First-principles data

At the DFT (PBEsol) level, Al substituting for Sn (site 2 of 3) in Sn3Ge4Se2Te5 in Cm (1 in 9) shows a lattice constant a of 7.242 Å, a lattice constant b of 4.192 Å, a lattice constant c of 24.52 Å, a mean distance from the doped site to its 6 nearest neighbours of 2.939 Å and a change in volume per atom of -1.192 %.
When ScGdO3 (Pnma) is measured, a = 5.745, b = 7.929, c = 5.481 Å (diffraction, on the paper's own axes) and the density is 6.638 g/cm³ (perovskite, from unit-cell volume). At the DFT (PBEsol) level, perovskite ScGdO3 shows a lattice constant a of 5.716 Å, a lattice constant b of 7.900 Å, a lattice constant c of 5.446 Å, a density of 6.758 g/cm³, a mean distance to the nearest neighbour of 2.115 Å and a mean distance from Gd to its 8 nearest neighbours of 2.495 Å.
At the r2SCAN meta-GGA level, a N-on-As substitution (site 2 of 5) in Ga2In2BAs5 in Cm, monoclinic (sublattice concentration 1/15) shows a lattice constant a of 13.05 Å, a lattice constant b of 3.941 Å, a lattice constant c of 9.677 Å, a mean distance from the doped site to its nearest neighbour of 1.483 Å and a change in volume per atom of -3.976 %.
According to r2SCAN meta-GGA, a Mn-on-Fe substitution in Fe2RbTe3 in C222_1, orthorhombic (sublattice concentration 1/8) has a lattice constant a of 10.35 Å, a lattice constant b of 12.77 Å, a lattice constant c of 6.066 Å, a mean distance from the doped site to its 7 nearest neighbours of 2.821 Å and a change in volume per atom of 1.057 %.
At the DFT (PBEsol) level, a Ru-on-Ti substitution in Ti2C in I4_1/amd, tetragonal (sublattice concentration 1/16) shows a lattice constant a of 5.996 Å, a lattice constant c of 8.506 Å, a mean distance from the doped site to its 3 nearest neighbours of 2.068 Å and a change in volume per atom of -2.106 %.
At the r2SCAN meta-GGA level, Cu3Au5 in Cmmm, orthorhombic shows a lattice constant a of 7.536 Å, a lattice constant b of 8.183 Å and a lattice constant c of 3.987 Å.
According to r2SCAN+rVV10, PbB2O3F2 in P31m has a lattice constant a of 4.511 Å, a lattice constant c of 4.626 Å, a density of 6.411 g/cm³, a mean distance to the nearest neighbour of 1.582 Å and a mean spacing of the layers of 4.626 Å.
According to r2SCAN meta-GGA, a Bi-on-Au substitution in B11 AuTi in P4/nmm, tetragonal (6.25% Bi substitution) has a lattice constant a of 3.348 Å, a lattice constant c of 6.109 Å, a mean distance from the doped site to its 14 nearest neighbours of 3.071 Å and a change in volume per atom of 1.710 %.
According to r2SCAN meta-GGA, a Pb-on-Nb substitution in layered NbLiO2 (sublattice concentration 1/8) has a lattice constant a of 2.960 Å, a lattice constant c of 10.48 Å, a mean distance from the doped site to its 6 nearest neighbours of 2.368 Å and a change in volume per atom of 4.393 %.
At the DFT (PBEsol) level, Ga substituting for Si in Mn2AlSi in P4/mmm (1 in 8) shows a lattice constant a of 2.879 Å, a lattice constant c of 5.607 Å, a mean distance from the doped site to its 8 nearest neighbours of 2.440 Å and a change in volume per atom of 0.850 %.
According to r2SCAN meta-GGA, PtPdSi in Pm has a lattice constant a of 6.344 Å, a lattice constant b of 3.583 Å and a lattice constant c of 6.416 Å.
According to r2SCAN meta-GGA, a Cr-on-Zn substitution in stannite ZnCu2SiTe4 (sublattice concentration 1/4) has a lattice constant a of 6.002 Å, a lattice constant c of 11.86 Å, a mean distance from the doped site to its 4 nearest neighbours of 2.707 Å and a change in volume per atom of 0.489 %.
According to r2SCAN meta-GGA, Mo substituting for Fe in Hf5FeSb2 in C2/c (1 in 4) has a lattice constant a of 12.23 Å, a lattice constant b of 10.87 Å, a lattice constant c of 5.598 Å, a mean distance from the doped site to its 10 nearest neighbours of 2.771 Å and a change in volume per atom of 1.375 %.
According to r2SCAN meta-GGA, Zn2MgS2Te in Imm2, orthorhombic has a lattice constant a of 4.033 Å, a lattice constant b of 4.084 Å and a lattice constant c of 17.15 Å.
At the r2SCAN meta-GGA level, a P-on-C substitution in TaTi3C2 in P6_3/mmc, hexagonal (sublattice concentration 1/16) shows a lattice constant a of 3.045 Å, a lattice constant c of 19.69 Å, a mean distance from the doped site to its 6 nearest neighbours of 2.282 Å and a change in volume per atom of 1.629 %.
At the r2SCAN meta-GGA level, Mg5Zn4 in I4/mmm shows a lattice constant a of 8.743 Å and a lattice constant c of 4.225 Å.
At the r2SCAN meta-GGA level, In5Te6 in C2/m, monoclinic shows a lattice constant a of 7.481 Å, a lattice constant b of 12.94 Å and a lattice constant c of 7.500 Å.
At the r2SCAN meta-GGA level, Ir2Mg2Sr in I4/mmm, tetragonal shows a lattice constant a of 4.392 Å, a lattice constant c of 10.96 Å, a density of 8.179 g/cm³, a mean distance to the nearest neighbour of 2.706 Å and a shortest distance between two atoms of 2.423 Å.
According to r2SCAN meta-GGA, ordered Mg0.5Zn0.5S in P3m1, trigonal has a lattice constant a of 3.907 Å and a lattice constant c of 6.378 Å.
According to r2SCAN meta-GGA, Ni7Mn in Fm-3m, cubic has a lattice constant a of 7.024 Å.
According to DFT (PBEsol), Ti2ScBa3O9 in P-3m1, trigonal has a lattice constant a of 5.698 Å and a lattice constant c of 6.985 Å.
At the r2SCAN meta-GGA level, Sn3Y2Sb in I4_1/amd, tetragonal shows a lattice constant a of 4.342 Å and a lattice constant c of 33.98 Å.
According to DFT (PBEsol), an Ir-on-Pd substitution in PdCo3 in P4/mmm, tetragonal (sublattice concentration 1/8) has a lattice constant a of 2.573 Å, a lattice constant c of 6.991 Å, a mean distance from the doped site to its 12 nearest neighbours of 2.590 Å and a change in volume per atom of -0.101 %.
At the r2SCAN meta-GGA level, a Ge-on-In substitution (site 3 of 4) in In7P6As in Imm2, orthorhombic (sublattice concentration 1/14) shows a lattice constant a of 4.201 Å, a lattice constant b of 29.27 Å, a lattice constant c of 5.920 Å, a mean distance from the doped site to its 4 nearest neighbours of 2.468 Å and a change in volume per atom of -0.494 %.